| Formula | Symmetry | System | experimental value | Functional | Remark | ω_max(Γ) [1/cm] |
|---|---|---|---|---|---|---|
| ordered InSb0.25P0.75 | P-43m, cubic | +0.8% biaxial strain in the (001) plane | - | GFN1-xTB (tight binding) | without LO-TO splitting | 323 |
| Ge1 Nb1 Se8 Si1 Y1 | I-4m2, tetragonal | - | - | DFT (LDA) | without LO-TO splitting | 478 |
| O4 Ta1 Y1 | I41md, tetragonal | - | O4 Ta1 Y1 (C2/c): highest zone-centre phonon = 825 cm⁻¹ (powder, Raman at room temperature) | SevenNet-0 (machine-learned potential) | without LO-TO splitting | 777 |
| InTe | - | sheet, -1% biaxial strain in its plane | - | DFT-PBE | without LO-TO splitting | 198 |
| Al4PAs2Sb | P3m1 | on the lattice of Ga4PAs2Sb | - | GFN1-xTB (tight binding) | without LO-TO splitting | 353 |
| hexagonal TaB2 | - | - | - | DFT-PBE | without LO-TO splitting | 804 |
| zinc-blende ZnS | F-43m | +1% biaxial strain in the (111) plane | unstrained ZnS (F-43m): highest zone-centre phonon = 278 cm⁻¹ (at 16 K, by Raman scattering) | DFT-PBE | without LO-TO splitting | 258 |
| Mo1 Pb2 | P6222, hexagonal | - | - | DFT-PBE | without LO-TO splitting | 147 |
| fluorite-type CoSi2 | Fm-3m, cubic | -0.75% biaxial strain in the (111) plane | - | DFT-PBEsol | without LO-TO splitting | 353 |
| C1 N4 Ti5 | I4/m, tetragonal | - | - | MACE-MPA-0 (machine-learned potential) | without LO-TO splitting | 611 |
| TiO2 | P3221 | - | TiO2 (rutile, P42/mnm): highest zone-centre phonon = 826 cm⁻¹ (Raman-active B2g mode) | Buckingham (force field) | without LO-TO splitting | 922 |
| Cd3 S1 Se1 Te1 | Imm2, orthorhombic | - | - | PET-OMAD-S (machine-learned potential) | without LO-TO splitting | 246 |